Calculated properties

At the DFT (PBE) level, magnesium silicon nitride [#156] (+1.5% biaxial strain in (0001), no Poisson relaxation) (remark: without LO-TO splitting) shows a highest phonon wavenumber at q = 0 (without LO–TO splitting) of 1007 cm⁻¹. Experiment gives unstrained MgSiN2 (wurtzite-derived orthorhombic, Pna21) a highest zone-centre phonon of 1026 cm⁻¹ (powder, Raman).

According to PET-OMat-S (machine-learned potential), TaSi5C5Sn [P3] has a cell volume per atom of 12 Å³ per atom.

According to DFT (PBEsol), chromium(III) vanadate-III (remark: not the ground state) has an effective mass of electrons of 0.96 mₑ.

At the PET-OMat-S (machine-learned potential) level, AlSnTe2 [P4/mmm] (remark: without LO-TO splitting) shows a highest phonon wavenumber at q = 0 (without LO–TO splitting) of 92 cm⁻¹.

At the PET-OMAD-S (machine-learned potential) level, SnPbS2 [P4/nmm] shows a cell volume per atom of 25 Å³ per atom.

According to EAM (force field), Fe2PtPd [Cmmm] has a cell volume per atom of 13 Å³ per atom.

According to PBEsol+D3(BJ)-ATM, anhydrous magnesium chloride [#136] (remark: without LO-TO splitting) has a highest phonon wavenumber at q = 0 (without LO–TO splitting) of 322 cm⁻¹.

According to hybrid DFT (HSE06), a free-standing 2D crystal of cadmium dibromide has a valence band maximum below the vacuum level of 8.0 eV.

According to PBE+D3(BJ), TaMoSe3Te [#156] has an E_form of -0.6 eV per atom.

At the PET-OMAD-S (machine-learned potential) level, PdNiSi2 [P21] shows a cell volume per atom of 13 Å³ per atom.

At the DFT (PBEsol) level, AlPO4 [I-4] (+2% biaxial strain in the (001) plane, other dimensions held) shows a calculated minimum direct band gap of 5.659 eV.

According to DFT (r2SCAN), Fe2Co5 [#139] (-0.5% (001) biaxial strain) (remark: doubtful) has a cell volume per atom of 11 Å³ per atom.

According to CHGNet 0.3.0 (machine-learned potential), BaAg2SnS4 [I222] (+4.5% shear strain between [100] and [010]) has a total energy per atom referenced to zero strain of 1.727 meV atom⁻¹ and a shear stress component of 0.486 GPa.

At the DFT (PBE) level, NBT [#146] shows a cell volume per atom of 12 Å³ per atom.

At the DFT (PBEsol) level, In2GaAl3N6 [Cm] (remark: doubtful) shows a hole effective mass (harmonic mean over directions) of 0.573 mₑ.

According to DFT (PBE), lanthanum aluminum oxide [#74] (remark: doubtful: the cell is unstable against strain in DFT) has a G_Hill of 106.7 GPa, a Hill-averaged Young's modulus of 267.4 GPa, a VRH Poisson's ratio of 0.253, a polycrystalline P-wave velocity of 7.118 km s⁻¹, a S-wave velocity of the polycrystalline material of 4.091 km s⁻¹ and a Debye characteristic temperature from elastic data of 605.7 K.